When TiZrN2 (P4/mmm) (1 + 1 superlattice) is calculated with PBE+SOC, the theoretical band gap is 0.00 eV.
We ran PET-MAD-S 1.6+D3(BJ) (machine-learned potential) on Li2Zn2AsP (P-4m2) (1 + 1 superlattice) and found that its bulk modulus is 65 GPa.
When AlCu (P3m1) is calculated with optB86b-vdW, the volume is 13.8 Å³ per atom. In experiments on AlCu (C2/m), the volume is 14.03 Å³/atom (diffraction).
We ran GGA-PBEsol on InNaSe2 (R-3m) and found that its volume is 23.8 Å³ per atom. In the lab, it shows a volume of 23.79 Å³/atom (diffraction).
When zinc(II) selenide (-2.4% biaxial strain in the (001) plane) is calculated with rSCAN, the volume is 22.1 Å³ per atom. Measurements on unstrained ZnSe (F-43m) find a volume of 22.55 Å³/atom (diffraction).
We ran PET-OMat-S (machine-learned potential) on zinc-blende cadmium(II) sulfide and found that its volume is 26.1 Å³ per atom. Experiment gives it a volume of 24.81 Å³/atom (diffraction).
When beta-cristobalite-type germanium oxide (I-42d) is calculated with HSE06@PBE, the theoretical smallest direct gap is 5.923 eV. Experiment gives GeO2 (rutile, P42/mnm) a band gap of 4.68 eV.
We ran GGA-PBEsol on ScAlN2 (P3m1) and found that its elastic constant C33 is 172.9 GPa, its elastic constant C44 is 74.17 GPa, its Poisson's ratio (Hill average) is 0.330, its longitudinal speed of sound in a polycrystal is 8.504 km/s, its transverse speed of sound in a polycrystal is 4.287 km/s and its elastic Debye temperature is 621.4 K.
When BeZnSeTe (R3m) (-3% biaxial strain in the (0001) plane) is calculated with PET-MAD-S 1.6 (machine-learned potential), the energy relative to the unstrained cell is 17.51 meV/atom and the mean in-plane stress, positive in tension is -4.359 GPa.
When galena (lead sulphide) is calculated with GGA-PBEsol (remark: doubtful: the gap is so narrow that the bands may be inverted), the mean electron effective mass is 0.11 electron masses. In experiments on PbS (Fm-3m), the electron mass is 0.1 m_e.
When SnTa3 (Pm-3n) is calculated with GGA-PBE (remark: doubtful: it includes the strain energy of another functional's geometry), the formation energy is -0.02 eV per atom.
We ran GGA-PBEsol on beryllium tungstate (F-43m) and found that its formation energy is -2.36 eV per atom.
When Ta3VN4 (P-6m2) is calculated with DFT-LDA, the theoretical band gap is 0.00 eV.
When hexagonal diamond Si (P63/mmc) (+1.5% shear strain between [1-100] and [11-20]) is calculated with GFN1-xTB (tight binding), the lowest optical phonon at the zone centre (negative if imaginary) is 90.12 cm⁻¹.
When LuAuSn (F-43m) is calculated with GGA-PBEsol, the Poisson's ratio (Hill average) is 0.289, the longitudinal speed of sound in a polycrystal is 3.714 km/s, the transverse speed of sound in a polycrystal is 2.022 km/s and the elastic Debye temperature is 234.4 K.
When HfMoN2 (P-6m2) is calculated with GGA-PBEsol, the resistivity times mean free path, ρλ (mean over directions) is 9.432 10⁻¹⁶ Ω m², the resistivity times mean free path, ρλ (in the basal plane) is 8.646 10⁻¹⁶ Ω m², the resistivity times mean free path, ρλ (along c) is 11.53 10⁻¹⁶ Ω m², the Poisson's ratio (Hill average) is 0.313, the longitudinal speed of sound in a polycrystal is 6.415 km/s and the transverse speed of sound in a polycrystal is 3.347 km/s.